DFT results

* 8H-ZnS: GGA-PBE a 3.848 Å, c-axis lattice parameter 25.16 Å, ρ$_{calc}$ 4.011 g/cc, ⟨d$_{NN}$⟩ 2.357 Å, minimum first-shell coordination distance d$_{min}$ of S 2.357 Å, longest S bond length in the first coordination shell 2.361 Å; vs measured: a = 3.82, c = 24.96 Å (8H); ZnS (phase not stated): density = 4.09 g/cm³ (298 K, CVD)
* tetragonal SnGeO$_4$ in I$\bar{4}$, no. 82: PBE+D3 (remark: doubtful: it includes the strain energy of another functional's geometry) E$_{form}$ -1.43 eV/atom
* Ir5Co3Al8 in Amm2, +2% biaxial strain in the (100) plane, other dimensions held: SevenNet-0 (machine-learned potential) strain energy E$_s$ 12.13 meV/atom, half-trace of the in-plane stress tensor (compression negative) 7.120 GPa
* VSnSe4, sheet, -1% uniaxial strain in its plane, at right angles to a shortest lattice vector: r²SCAN D(E) averaged from about 0.2 eV below to about 0.2 eV above E$_F$ 0.367 states/eV per atom
* GaAlSb2 in P3m1: HSE06@PBE theoretical minimum direct band gap 0.730 eV
* hcp Al in P6$_3$/mmc, no. 194, [1$\bar{1}$00], [11$\bar{2}$0] shear strain component = +1.5%: GGA-PBEsol strain energy E$_s$ 0.371 meV/atom, shear stress 0.344 GPa
* tetragonal Sb$_2$OTe$_2$ in P4/nmm, no. 129: PBE+D4 (remark: doubtful) D(E) averaged from about 0.2 eV below to about 0.2 eV above E$_F$ 0.087 states/eV per atom
* tetragonal TiHf$_3$O$_8$ in P$\bar{4}$m2, no. 115, constrained to the Hf$_3$ZrO$_8$ lattice: GGA-PBE ⟨d$_{NN}$⟩ 2.036 Å, average Ti-site bond length (4 nearest neighbors) 2.003 Å
* TiTaNbAl9 in Fmm2: SevenNet-0 (machine-learned potential) lowest zone-centre optic mode frequency (negative when imaginary) 52.38 1/cm
* hexagonal CdPbTe$_2$ in P$\bar{6}$m2, no. 187: SCAN D(E) averaged from about 0.2 eV below to about 0.2 eV above E$_F$ 0.033 states/eV per atom
* rutile TiO$_2$ in P4$_2$/mnm, no. 136: PBE+U theoretical minimum direct band gap 2.278 eV; vs measured: smallest direct gap = 3.2 eV (rutile)
* hexagonal ScB$_2$As$_3$ in P$\bar{6}$m2, no. 187: PET-OMat-S (machine-learned potential) (remark: doubtful: it includes the strain energy of another functional's geometry) E$_{form}$ 0.15 eV/atom
* cubic HfSr$_2$GeO$_6$ in Fm$\bar{3}$m, no. 225, constrained to the Sr$_2$HfSnO$_6$ lattice: r²SCAN ⟨d$_{NN}$⟩ 2.167 Å, average Ge-site bond length (6 nearest neighbors) 1.966 Å
* trigonal Mg$_2$SrAs$_2$ in P$\bar{3}$m1, no. 164: GGA-PBEsol volume per atom 24.6 A^3/atom
* orthorhombic NbBiO$_4$ in Pnna, no. 52: MACE-MPA-0 (machine-learned potential) E$_{form}$ -2.24 eV/atom
* monoclinic Ni$_4$GeSi$_3$ in Pm, no. 6, (001) biaxial strain, ε = -3%: MACE-MPA-0 (machine-learned potential) strain energy E$_s$ 17.87 meV/atom, half-trace of the in-plane stress tensor (compression negative) -7.869 GPa
* orthorhombic SiSn in Imm2, no. 44, (001) in-plane biaxial strain of +2.4%, no out-of-plane cell relaxation: GGA-PBEsol ⟨d$_{NN}$⟩ 2.580 Å, minimum first-shell coordination distance d$_{min}$ of Sn 2.628 Å, longest Sn bond length in the first coordination shell 2.796 Å
* orthorhombic RuTe$_2$, uniaxially strained by +3.6% along [100], zero transverse strain: GGA-PBE σ (uniaxial, tension positive) 5.481 GPa
* cubic SrZrO3 in Pm-3m: GGA-PBE compression modulus 153 GPa; vs measured: SrZrO3 (Pnma): bulk modulus = 157 GPa (powder, quoted from McKnight et al. and Knight and Bull)
* AgZr2 in I4/mmm: LDA D(E) averaged from about 0.2 eV below to about 0.2 eV above E$_F$ 0.661 states/eV per atom, mean magnitude of the group velocity on the Fermi surface 4.138 10⁵ m/s
* trigonal ZnCdMgO$_3$ in P3m1, no. 156, +1.5% [0001] uniaxial strain: GGA-PBE lowest zone-centre optic mode frequency (negative when imaginary) 61.30 1/cm
* NiWO4 in P2/c, +1% uniaxial strain along [100]: GGA-PBEsol (remark: not the ground state; without LO-TO splitting) highest-frequency Γ mode without LO–TO splitting 826 1/cm; vs measured: unstrained NiWO4 (monoclinic wolframite, P2/c): highest zone-centre phonon = 892 cm⁻¹ (single crystal, 300 K, polarized Raman scattering)
* Ge2HfTiO6 in Fm-3m: GGA-PBEsol ρ$_{calc}$ 6.277 g/cc, ⟨d$_{NN}$⟩ 2.107 Å, a 7.909 Å, average Ge-site bond length (12 nearest neighbors) 2.797 Å
* rhombohedral CdPbSeTe in R3m, no. 160: LDA c$_{44}$ 30.27 GPa, Poisson's ratio ν$_H$ in the Hill approximation 0.318, v$_L$ (polycrystal) 3.364 km/s, transverse sound velocity v$_t$ of the polycrystalline aggregate 1.737 km/s, Debye characteristic temperature from elastic data 193.5 K